DFT results

TiCo₅ (No. 216), (001) in-plane biaxial strain of +1.5% by DFT (LDA) => calculated electronic band gap 0.00 eV
CaBaP2Te3Se3 (P1) by rev-vdW-DF2 => calculated electronic band gap 1.17 eV
PdCu₈ (No. 139), uniaxial [001] strain of +1.2% by DFT-PBEsol => calculated electronic band gap 0.00 eV
ordered Hf₀.₂₅Ti₀.₇₅O₂ (No. 8), (100) in-plane biaxial strain of -2% by DFT-PBEsol => calculated electronic band gap 2.47 eV
Cs₂ZnSi (No. 63), (001) in-plane biaxial strain of -1% by DFT-r2SCAN => calculated electronic band gap 0.83 eV
C11H7AuIN (P-1), at 8 GPa by HSE03 => calculated electronic band gap 2.44 eV
Nb₂NiAl₃ (No. 194) by AM05 => calculated electronic band gap 0.00 eV
Hf₂GaN (No. 166) by DFT-HSE06 => calculated electronic band gap 0.00 eV
TaRhNi₄ (No. 216), +2% biaxial (111) strain at constant perpendicular cell length by r2SCAN-L => calculated electronic band gap 0.00 eV
Cu₂ZnSnO₄ (No. 1) by revM11 => calculated electronic band gap 7.76 eV
Lu₂Br₅ (No. 11), uniaxially strained by +3% along [010], zero transverse strain by HSE06+D3(BJ) => calculated electronic band gap 0.00 eV
Cu₂MnGeS₄ (No. 121), +2% biaxial (001) strain at constant perpendicular cell length by rVV10 => calculated electronic band gap 0.00 eV [measured: unstrained Cu2MnGeS4 (orthorhombic wurtz-stannite, Pmn21): band gap 2.21 eV (powder, diffuse reflectance UV-vis-NIR)]
C11b NbSi2 (I4/mmm), +4.5% shear strain between [100] and [001] by DFT-HSE06 => calculated electronic band gap 0.00 eV [measured: unstrained NbSi2 (P6222): band gap 0 eV (a metal, no gap)]
Pb₆STe₅ (No. 12), (010) in-plane biaxial strain of +2% by DFT-HSE06 => calculated electronic band gap 0.96 eV
NbW₂S₃Te₂Se (No. 8) by r2SCAN+rVV10+SOC => calculated electronic band gap 0.00 eV
AlP (P63/mmc) by SG4 => calculated electronic band gap 0.00 eV [measured: AlP (F-43m): band gap 2.45 eV (300 K, indirect absorption edge)]